Sc4PtPd2Zn intermetallic [R-3m] by MACE-MPA-0 (machine-learned potential) => Voigt–Reuss–Hill shear modulus 38.56 GPa, E_Hill 101.9 GPa, single-crystal elastic constant C11 150.5 GPa, single-crystal elastic constant C12 69.93 GPa, single-crystal elastic constant C13 63.15 GPa, single-crystal elastic constant C33 160.0 GPa
Cd4Pd6SnPb intermetallic [C2/m] by PET-OMat-S (machine-learned potential) => Voigt–Reuss–Hill shear modulus 22.39 GPa, E_Hill 62.53 GPa, Poisson's ratio (Hill) 0.396, longitudinal wave velocity of the polycrystalline aggregate 3.486 km/s, transverse sound velocity vt of the polycrystalline aggregate 1.445 km/s, Debye temperature derived from elastic moduli 184.9 K
Rb2Cd2AsBi [P4mm] by PET-MAD-S 1.6 (machine-learned potential) => Voigt–Reuss–Hill shear modulus 13.19 GPa, E_Hill 32.92 GPa, single-crystal elastic constant C11 47.41 GPa, single-crystal elastic constant C12 8.72 GPa, single-crystal elastic constant C13 13.25 GPa, single-crystal elastic constant C33 32.25 GPa
Mn3Nb2Ru3 intermetallic [Cmmm] by PET-OMat-S (machine-learned potential) => Voigt–Reuss–Hill shear modulus 93.89 GPa, E_Hill 244.5 GPa, Poisson's ratio (Hill) 0.302, longitudinal wave velocity of the polycrystalline aggregate 5.951 km/s, transverse sound velocity vt of the polycrystalline aggregate 3.169 km/s, Debye temperature derived from elastic moduli 432.1 K
Ir6Cu3AlIn2 intermetallic [C2/m] by PET-OMat-S (machine-learned potential) => Voigt–Reuss–Hill shear modulus 64.14 GPa, E_Hill 172.8 GPa, Poisson's ratio (Hill) 0.347, longitudinal wave velocity of the polycrystalline aggregate 4.282 km/s, transverse sound velocity vt of the polycrystalline aggregate 2.074 km/s, Debye temperature derived from elastic moduli 282.3 K
Zr6RuGa2 intermetallic [P-62m] by SevenNet-l3i5 (machine-learned potential) => Voigt–Reuss–Hill shear modulus 21.18 GPa, E_Hill 59.38 GPa, single-crystal elastic constant C11 155.7 GPa, single-crystal elastic constant C12 108.0 GPa, single-crystal elastic constant C13 87.81 GPa, single-crystal elastic constant C33 94.64 GPa
iron aluminum silicide Fe2Al2Si [P-3m1] by MACE-MPA-0 (machine-learned potential) => Voigt–Reuss–Hill shear modulus 68.32 GPa, E_Hill 176.7 GPa, single-crystal elastic constant C11 235.6 GPa, single-crystal elastic constant C12 125.5 GPa, single-crystal elastic constant C13 72.55 GPa, single-crystal elastic constant C33 269.5 GPa
Rb2CaSe2O8 [R-3m] by SevenNet-l3i5 (machine-learned potential) => Voigt–Reuss–Hill shear modulus 16.72 GPa, E_Hill 43.45 GPa, single-crystal elastic constant C11 61.94 GPa, single-crystal elastic constant C12 31.46 GPa, single-crystal elastic constant C13 18.84 GPa, single-crystal elastic constant C33 63.11 GPa
vanadium palladium nitride VPdN2 [I-42d] by PET-OMat-S (machine-learned potential) => Voigt–Reuss–Hill shear modulus 23.55 GPa, E_Hill 67.60 GPa, single-crystal elastic constant C11 200.2 GPa, single-crystal elastic constant C12 167.8 GPa, single-crystal elastic constant C13 150.8 GPa, single-crystal elastic constant C33 220.5 GPa
IrCu3Al3 [R3m] by PET-MAD-S 1.6 (machine-learned potential) => Voigt–Reuss–Hill shear modulus 66.19 GPa, E_Hill 169.8 GPa, single-crystal elastic constant C11 213.4 GPa, single-crystal elastic constant C12 80.19 GPa, single-crystal elastic constant C13 82.57 GPa, single-crystal elastic constant C33 258.9 GPa
BaZnGa2Ge [F222], F222 order by PET-OMat-S (machine-learned potential) => Voigt–Reuss–Hill shear modulus 23.93 GPa, E_Hill 61.19 GPa, maximum zone-centre phonon frequency ω_max of the modelled cell 189.4 cm^-1, energy difference ΔE with respect to the I-4m2 ordered configuration 1.227 meV atom⁻¹, Poisson's ratio (Hill) 0.279, longitudinal wave velocity of the polycrystalline aggregate 3.616 km/s
Ca4SbSe2Cl [I4/mmm], on the lattice of Ca4AsSe2Cl by DFT-PBEsol => Voigt–Reuss–Hill shear modulus 31.61 GPa, E_Hill 79.46 GPa, single-crystal elastic constant C11 140.3 GPa, single-crystal elastic constant C12 19.08 GPa, single-crystal elastic constant C13 18.44 GPa
TiCr2AlC2 [P63/mmc] by PET-OMat-S (machine-learned potential) => Voigt–Reuss–Hill shear modulus 119.1 GPa, E_Hill 285.1 GPa, single-crystal elastic constant C11 311.8 GPa, single-crystal elastic constant C12 69.81 GPa, single-crystal elastic constant C13 92.29 GPa, single-crystal elastic constant C33 277.8 GPa; vs experiment: shear modulus = 133 GPa (ceramic), Young's modulus = 315 GPa (ceramic)
AlCu5 intermetallic [P2/m] by SevenNet-l3i5 (machine-learned potential) => Voigt–Reuss–Hill shear modulus 36.11 GPa, E_Hill 99.82 GPa, Poisson's ratio (Hill) 0.382, longitudinal wave velocity of the polycrystalline aggregate 4.943 km/s, transverse sound velocity vt of the polycrystalline aggregate 2.160 km/s, Debye temperature derived from elastic moduli 314.4 K
VFeCoNi [Pmmm] by SevenNet-l3i5 (machine-learned potential) => Voigt–Reuss–Hill shear modulus 88.83 GPa, E_Hill 235.9 GPa, Poisson's ratio (Hill) 0.328, longitudinal wave velocity of the polycrystalline aggregate 6.447 km/s, transverse sound velocity vt of the polycrystalline aggregate 3.262 km/s, Debye temperature derived from elastic moduli 487.2 K
Co3Cu5 intermetallic [Pmm2] by SevenNet-0 (machine-learned potential) => Voigt–Reuss–Hill shear modulus 41.36 GPa, E_Hill 113.5 GPa, Poisson's ratio (Hill) 0.372, longitudinal wave velocity of the polycrystalline aggregate 4.762 km/s, transverse sound velocity vt of the polycrystalline aggregate 2.151 km/s, Debye temperature derived from elastic moduli 320.1 K
potassium strontium cadmium antimonide K2SrCdSb2 [P-4m2] by DFT-PBEsol => Voigt–Reuss–Hill shear modulus 11.26 GPa, E_Hill 28.72 GPa, single-crystal elastic constant C11 41.31 GPa, single-crystal elastic constant C12 12.14 GPa, single-crystal elastic constant C13 12.65 GPa
MnCo3Ga4 [P4/mmm] by PET-OMat-S (machine-learned potential) => Voigt–Reuss–Hill shear modulus 64.99 GPa, E_Hill 170.1 GPa, single-crystal elastic constant C11 234.9 GPa, single-crystal elastic constant C12 92.03 GPa, single-crystal elastic constant C13 127.9 GPa, single-crystal elastic constant C33 170.9 GPa
CoInSn intermetallic [F-43m] by PET-OMat-S (machine-learned potential) => Voigt–Reuss–Hill shear modulus 34.79 GPa, E_Hill 92.26 GPa, single-crystal elastic constant C11 140.0 GPa, single-crystal elastic constant C12 62.69 GPa, single-crystal elastic constant C44 32.42 GPa, Poisson's ratio (Hill) 0.326
Co4CdIn3 intermetallic [P4/mmm], in the Co4ZnIn3 lattice by PET-OMat-S (machine-learned potential) => Voigt–Reuss–Hill shear modulus 63.70 GPa, E_Hill 169.3 GPa, single-crystal elastic constant C11 206.3 GPa, single-crystal elastic constant C12 147.2 GPa, single-crystal elastic constant C13 141.2 GPa, single-crystal elastic constant C33 216.8 GPa
aluminum molybdenum nitride AlMoN2 [Pmma] by MACE-MPA-0 (machine-learned potential) => Voigt–Reuss–Hill shear modulus 144.7 GPa, E_Hill 375.9 GPa, Poisson's ratio (Hill) 0.299, longitudinal wave velocity of the polycrystalline aggregate 8.787 km/s, transverse sound velocity vt of the polycrystalline aggregate 4.704 km/s, Debye temperature derived from elastic moduli 736.3 K
iron bromide FeBr2 [C2/m] by r2SCAN+rVV10 (remark: not the ground state) => Voigt–Reuss–Hill shear modulus 9.28 GPa, E_Hill 24.77 GPa, maximum local spin moment 3.604 Bohr magnetons, Poisson's ratio (Hill) 0.334; vs experiment: FeBr2 (CdI2-type, P-3m1): ordered moment = 4.4 μB (for Fe)
aluminum gallium nitride Al9Ga3N2 [P-3m1] by SevenNet-l3i5 (machine-learned potential) => Voigt–Reuss–Hill shear modulus 18.22 GPa, E_Hill 49.67 GPa, single-crystal elastic constant C11 91.45 GPa, single-crystal elastic constant C12 54.66 GPa, single-crystal elastic constant C13 45.02 GPa, single-crystal elastic constant C33 75.88 GPa
Ca2TeF2 [P-3m1] by DFT-r2SCAN => Voigt–Reuss–Hill shear modulus 28.35 GPa, E_Hill 72.02 GPa, single-crystal elastic constant C11 74.30 GPa, single-crystal elastic constant C12 30.03 GPa, single-crystal elastic constant C13 39.71 GPa
barium uranium chromium oxide Ba2UCrO6 [Fm-3m] by DFT-PBEsol => Voigt–Reuss–Hill shear modulus 77.95 GPa, E_Hill 200.4 GPa, single-crystal elastic constant C11 279.2 GPa, single-crystal elastic constant C12 94.16 GPa, single-crystal elastic constant C44 69.52 GPa, maximum local spin moment 2.630 Bohr magnetons
Ba2Zn2Sn intermetallic [C2/c] by PET-OMAD-S (machine-learned potential) => Voigt–Reuss–Hill shear modulus 15.01 GPa, E_Hill 39.03 GPa, Poisson's ratio (Hill) 0.300, longitudinal wave velocity of the polycrystalline aggregate 2.964 km/s, transverse sound velocity vt of the polycrystalline aggregate 1.584 km/s, Debye temperature derived from elastic moduli 171.3 K
SrAl2 [P6/mmm], on the lattice of SrGa2 by PET-OMAD-S (machine-learned potential) => Voigt–Reuss–Hill shear modulus 32.14 GPa, E_Hill 80.54 GPa, single-crystal elastic constant C11 128.9 GPa, single-crystal elastic constant C12 60.26 GPa, single-crystal elastic constant C13 25.44 GPa, single-crystal elastic constant C33 60.40 GPa
IrCu4Al5 intermetallic [P4/mmm] by PET-OMat-S (machine-learned potential) (remark: doubtful: it relaxed to a cell whose proportions differ from the given one's by over 8%) => Voigt–Reuss–Hill shear modulus 26.48 GPa, E_Hill 74.54 GPa, single-crystal elastic constant C11 135.5 GPa, single-crystal elastic constant C12 131.8 GPa, single-crystal elastic constant C13 131.8 GPa, single-crystal elastic constant C33 159.4 GPa
barium aluminum tin phosphide Ba2AlSnP [P21/m] by SG4 (remark: doubtful: differences from other cells or methods may come from unequal k-meshes, smearings or other settings) => Voigt–Reuss–Hill shear modulus 14.34 GPa, E_Hill 35.57 GPa
ytterbium mercury phosphide YbHg2P2 [P-3m1] by DFT-PBEsol => Voigt–Reuss–Hill shear modulus 25.08 GPa, E_Hill 66.93 GPa, single-crystal elastic constant C12 51.78 GPa, single-crystal elastic constant C13 43.36 GPa, single-crystal elastic constant C33 96.35 GPa, single-crystal elastic constant C44 16.82 GPa
potassium mercury chloride K2HgCl4 [C2/m] by DFT-r2SCAN => Voigt–Reuss–Hill shear modulus 8.55 GPa, E_Hill 22.36 GPa, Poisson's ratio (Hill) 0.308, longitudinal wave velocity of the polycrystalline aggregate 3.000 km/s, transverse sound velocity vt of the polycrystalline aggregate 1.580 km/s
Ni4Ag5 intermetallic [I4/mmm] by MACE-MPA-0 (machine-learned potential) => Voigt–Reuss–Hill shear modulus 44.20 GPa, E_Hill 117.2 GPa, single-crystal elastic constant C11 170.6 GPa, single-crystal elastic constant C12 58.34 GPa, single-crystal elastic constant C13 100.1 GPa, single-crystal elastic constant C33 157.2 GPa